DFT results

| formula | symmetry | system | theory | remark | result | experiment |
|---|---|---|---|---|---|---|
| orthorhombic PtSiCSn | Pmm2 | - | MACE-MPA-0 (machine-learned potential) | - | formation enthalpy 0.1 eV per atom | - |
| tetragonal Zr4PtCu | I422 | +2% equibiaxial strain in (100), other strain components zero | hybrid DFT (HSE06) | - | density of states within about 0.2 eV of the Fermi energy 0.674 states/eV per atom | - |
| rhombohedral tantalum(IV) telluride | R-3m | - | rVV10 | - | cell volume per atom 28 Å3/atom | TaTe2 (C2/m): volume = 26.32 Å³/atom (diffraction) |
| tetragonal Ru2CoNiAl4 | P4mm | - | hybrid DFT (HSE06) | - | formation enthalpy -0.7 eV per atom | - |
| vacancy-ordered double perovskite caesium hexachloroplatinate | Fm-3m | - | evGW0@r2SCAN | - | calculated bandgap energy 5.0 eV | optical gap = 2.16 eV (powder) |
| cubic Cs2LiFeCl6 | Fm-3m | - | DFT (PBEsol) | not the ground state | maximum local spin moment 3.846 μB | - |
| Ru2Ir3Co | Amm2 | +2% uniaxial strain along [100] | DFT (PBEsol) | - | density of states within about 0.2 eV of the Fermi energy 1.135 states/eV per atom; degree of spin polarisation around EF 4.01 %; maximum local spin moment 0.915 μB; strain energy per atom 8.700 meV atom⁻¹; longitudinal stress in uniaxial tension (+) or compression (−) 10.32 GPa | - |
| monoclinic HgZnSe2 | Cm | under uniaxial strain of -1.5% in the [11-20] direction | DFT (PBEsol) | doubtful: it relaxed to a cell whose proportions differ from the given one's by over 8% | strain energy per atom 0.931 meV atom⁻¹; longitudinal stress in uniaxial tension (+) or compression (−) -0.761 GPa | - |
| hexagonal ScNi3Ga2 | P63/mmc | - | hybrid DFT (HSE06) | without LO-TO splitting | highest phonon wavenumber at q = 0 (without LO–TO splitting) 258 1/cm | - |
| tetragonal CrAl3 | I4/mmm | - | DFT (r2SCAN) | not the ground state | density of states within about 0.2 eV of the Fermi energy 0.315 states/eV per atom; degree of spin polarisation around EF -15.27 %; maximum local spin moment 2.832 μB | - |
| CaYLi2Sn2 | P-3m1 | - | vdW-DF2 | - | density of states within about 0.2 eV of the Fermi energy 0.446 states/eV per atom | - |
| rhombohedral PdZnO2 | R-3m | - | DFT (PBEsol) | - | density of states within about 0.2 eV of the Fermi energy 0.671 states/eV per atom; mean Fermi velocity ⟨vF⟩ 3.789 10⁵ m/s | - |
| Cu2GaAlSe4 | C2 | - | hybrid DFT (HSE06) | doubtful: it includes the strain energy of another functional's geometry | total energy with respect to the I-42m-ordered phase -14.04 meV atom⁻¹ | - |
| cubic K2AgRhCl6 | Fm-3m | - | DFT (PBEsol) | - | electron band mass 0.41 m₀ | - |
| monoclinic ruthenium tetraoxide | C2/c | under biaxial strain of -1% in the (100) plane | r2SCAN+D3(BJ) | - | calculated lowest direct bandgap 2.631 eV | - |
| Mg2CdZn2S5 | I-4m2 | - | LMBJ | - | electron band mass 0.31 m₀ | - |
| monoclinic HgMg2Zn2SeTe4 | Cm | - | DFT (r2SCAN) | - | calculated lowest direct bandgap 0.736 eV | - |
| monoclinic Rh3Cu7 | Cm | - | DFT (r2SCAN) | - | cell volume per atom 12 Å3/atom | - |
| CaNb2S6 | C2/m | - | DFT (r2SCAN) | - | average distance from the S site to the atoms in its nearest-neighbour shell 2.414 Å | - |
| MgHg3S4 | R3m | +4.5% biaxial strain in the (11-20) plane | GAM | - | cell volume per atom 28 Å3/atom | - |
| tetragonal Mg2GdAg | I4/mmm | - | DFT (PBEsol) | - | bulk modulus 52 GPa | - |
| beta-beryllium monoxide | - | - | DFT (PBEsol) | - | softest optical mode frequency at q = 0 (negative if unstable) 181.3 1/cm; average electronic part of the relative permittivity 3.045; direction-averaged n(0) 1.745; linear birefringence (e-ray index minus o-ray index) -0.016 | BeO (P63mc): electronic permittivity = 2.93 (infrared Lorentz oscillator parameter), size of the birefringence = 0.014 (single crystal); BeO (hexagonal, P63mc): refractive index = 1.72 (at 589 nm) |
| MoReS3Se | P3m1 | - | DFT (r2SCAN) | - | magnetization M 0.1 Bohr magnetons per atom | - |
| rhombohedral CuSiBiS | R3m | - | DFT (PBEsol) | - | softest optical mode frequency at q = 0 (negative if unstable) 44.97 1/cm; absorption edge at α = 10 μm⁻¹ 1.369 eV; reflectance (589 nm) 42.03 %; optical constant n at 589 nm 4.140; imaginary part of the refractive index at 589 nm 1.466; optical constant n at 193 nm 1.516 | - |